Computed values

We ran M06 on hexagonal-diamond germanium (-2% uniaxial strain parallel to [1-100]) and found that its calculated smallest direct gap is 0.826 eV. When cubic TiNbMoCu (space group F-43m, no. 216) (+1% equibiaxial strain in (001)) is calculated with HSE06 (remark: without LO-TO splitting), the highest zone-center phonon frequency is 240 cm⁻¹. We ran PBEsol on triclinic LuIn2AuO6 (space group P-1, no. 2) and found that its shear modulus (Hill average) is 51.18 GPa, its Young's modulus (Hill average) is 136.4 GPa, its Poisson's ratio (Hill average) is 0.333, its longitudinal speed of sound in a polycrystal is 4.720 km/s and its transverse speed of sound in a polycrystal is 2.362 km/s. We ran vdW-DF3-opt2 on trigonal ScZr2N3 (space group P-3m1, no. 164) and found that its volume is 11.8 Å³ per atom. When orthorhombic Ba2Ir2AgRhB4 (space group C222, no. 21) is calculated with PBEsol, the volume is 17.3 Å³ per atom. We ran r2SCAN on cubic TaCo (space group Pm-3m, no. 221) (constrained to the VCo lattice) and found that its mean distance to the nearest neighbour is 2.502 Å and its mean distance from the Ta site to its 8 nearest neighbours is 2.502 Å. We ran HSE06 on tetragonal Ti3Cu4 (space group I4/mmm, no. 139) (-1% uniaxial strain parallel to [001]) and found that its volume is 13.8 Å³ per atom. As measured, unstrained Ti3Cu4 (I4/mmm) has a volume of 13.86 Å³/atom (diffraction). We ran HSE06 on pyrite-type magnesium peroxide (+3% strain along [001], no Poisson relaxation) and found that its calculated band gap is 6.37 eV. Experiment gives MgO2 (Pa-3) an optical gap of 4.41 eV (nanostructure, UV-Vis absorption). We ran PBEsol on MgHgTe2 (space group P-4m2) and found that its bulk modulus is 39 GPa. We ran PBEsol on monoclinic MgY2F8 (space group C2/m, no. 12) (+1.5% uniaxial strain parallel to [010]) (remark: without LO-TO splitting) and found that its highest zone-center phonon frequency is 596 cm⁻¹. We ran HSE06 on chalcopyrite silver indium sulfide (+2% uniaxial strain parallel to [100]) and found that its calculated band gap is 1.51 eV. In the lab, unstrained AgInS2 (tetragonal chalcopyrite, I-42d) shows a band gap of 1.87 eV. When monoclinic Ba2Ag5BiSe6 (space group C2/m, no. 12) is calculated with PET-MAD-S 1.6+D3(BJ) (machine-learned potential), the formation energy is -0.86 eV per atom. We ran r2SCAN on hexagonal La2Ni3Ga (space group P-6m2, no. 187) and found that its formation energy is -0.39 eV per atom. When tetragonal SrBe2P2 (space group I4/mmm, no. 139) is calculated with WC, the hole mass (harmonic mean over directions) is 0.207 m_e. When orthorhombic Rb2MgICl3 (space group Immm, no. 71) is calculated with PBEsol, the mean electron effective mass is 0.37 electron masses. When 2H-BaNiO3 (space group P63/mmc) (-2% uniaxial strain along [0001]) is calculated with HSE06 (remark: without LO-TO splitting), the highest zone-center phonon frequency is 680 cm⁻¹. When rhombohedral AlZn3 (space group R-3m, no. 166) (-3% equibiaxial strain in (0001)) is calculated with PBEsol, the density of states within about 0.2 eV of the Fermi level is 0.290 states/eV per atom and the mean Fermi velocity is 13.74 10⁵ m/s. We ran HSE06+D3(BJ) on trigonal Ge3Ga3Sb3SeS2 (space group P31m, no. 157) and found that its calculated band gap is 0.71 eV. When trigonal WHfNbO6 (space group P312, no. 149) is calculated with PBEsol+DMFT, the calculated band gap is 0.00 eV. We ran PBEsol on monoclinic Ag4SiGeSeS5 (space group Cm, no. 8) and found that its density of states within about 0.4 eV of the Fermi level is 0.111 states/eV per atom, its highest zone-centre vibration of the computed cell is 540.4 cm⁻¹ and its energy of mixing from Ag4SiGeSe6 and Ag4SiGeS6 in the Cm structure is -5.180 meV/atom. When trigonal TaTi2SiC4 (space group P3m1, no. 156) is calculated with PET-OMat-S (machine-learned potential), the shear modulus (Hill average) is 65.55 GPa, the Young's modulus (Hill average) is 175.0 GPa, the elastic constant C11 is 277.0 GPa, the elastic constant C12 is 124.7 GPa, the elastic constant C13 is 141.1 GPa and the elastic constant C33 is 225.4 GPa. When Mg2CdZn2Se5 (space group R3m) is calculated with HSE06, the calculated smallest direct gap is 2.275 eV. When rhombohedral LaPtCu2 (space group R3m, no. 160) is calculated with r2SCAN (remark: without LO-TO splitting), the highest zone-center phonon frequency is 221 cm⁻¹. We ran MACE-MPA-0 (machine-learned potential) on LaY3Fe4C4 (space group I4mm) and found that its bulk modulus is 91 GPa. We ran r²SCAN+D3(BJ) on trigonal NbV2SiC4 (space group P3m1, no. 156) and found that its calculated band gap is 0.00 eV. When Pb5CdS6 (space group P-3m1) is calculated with HSE06, the calculated smallest direct gap is 1.027 eV and the hole mass (harmonic mean over directions) is 0.218 m_e. When rhombohedral Cs2SeN2 (space group R-3m, no. 166) is calculated with r2SCAN, the calculated smallest direct gap is 1.471 eV. When triclinic MgBeGe2As3P (space group P1, no. 1) is calculated with PBEsol, the longitudinal speed of sound in a polycrystal is 5.252 km/s, the transverse speed of sound in a polycrystal is 2.938 km/s and the elastic Debye temperature is 350.9 K. We ran vdW-DF3-opt1 on tetragonal Hf2Rh (space group I4/mcm, no. 140) (remark: doubtful: it includes the strain energy of another functional's geometry) and found that its formation energy is -0.58 eV per atom. In experiments on Hf2Rh (Fd-3m), the formation enthalpy is -201 kJ/mol (give or take 0.016). When LaIrGa3 (space group I4mm) (on the lattice of LaNiGa3) is calculated with SOGGA, the lowest optical phonon at the zone centre (negative if imaginary) is 61.75 cm⁻¹. We ran PBEsol on monoclinic CaPd3ZnAl (space group P2/m, no. 10) and found that its volume is 17.2 Å³ per atom. We ran MACE-MPA-0 (machine-learned potential) on monoclinic KMnO2 (space group P2/c, no. 13) and found that its highest zone-centre vibration of the computed cell is 530.1 cm⁻¹.